DFT results

According to PET-OMAD-S (machine-learned potential), SrSnSe2 (space group Cm) has a cell volume per atom of 28 Å³ per atom. According to BLYP, Hg3SeTe2 (space group I-4m2, #119) has a cell volume per atom of 38 Å³ per atom. According to MACE-MPA-0 (machine-learned potential), BiLaO6Rh (space group P312, #149) has a cell volume per atom of 15 Å³ per atom. According to HSE, Al3As4GaIn2P2 (space group Cm, #8) (at 2 GPa) has a cell volume per atom of 23 Å³ per atom. According to SevenNet-l3i5 (machine-learned potential), HfSn2GeO8 (space group Cmm2) has a cell volume per atom of 12 Å³ per atom. At the r²SCAN+D3(BJ) level, AsBiTe3 (space group Cm, #8) shows a cell volume per atom of 33 Å³ per atom. According to TM, NbW3 (space group P4/mmm) has a cell volume per atom of 16 Å³ per atom. According to HSE, As4BNSb4 (space group I-4, #82) has a cell volume per atom of 22 Å³ per atom. At the PET-OMat-S (machine-learned potential) level, CaIn2Ni3 (space group P6/mmm, #191) shows a cell volume per atom of 18 Å³ per atom. At the OFR2 level, Al2Lu3O2Y3 (space group Fmmm, #69) shows a cell volume per atom of 20 Å³ per atom. According to LDA, orthorhombic tridymite (SiO2) (space group C2221) (at 1.5 GPa) has a cell volume per atom of 12 Å³ per atom. Experimentally, SiO2 (C2221) at ambient pressure has a volume of 15.08 Å³/atom (diffraction). At the r²SCAN+rVV10 level, In3N5Sc2 (space group Imm2, #44) shows a cell volume per atom of 15 Å³ per atom. According to vdW-DF2, 1T-tungsten(IV) sulfide (space group P-3m1, #164) has a cell volume per atom of 20 Å³ per atom. In the lab, WS2 (R3m) shows a volume of 17.74 Å³/atom (diffraction). At the r²SCAN+SOC level, Pt5W (space group P-62m, #189) (+3% uniaxial strain along [1-100]) shows a cell volume per atom of 15 Å³ per atom. At the HSE level, gallium orthotantalate (space group I4_1md, #109) shows a cell volume per atom of 11 Å³ per atom. According to GGA-PBEsol, wurtzite GaP (space group P63mc) has a cell volume per atom of 20 Å³ per atom. In experiments on GaP (F-43m), the volume is 20.24 Å³/atom (diffraction).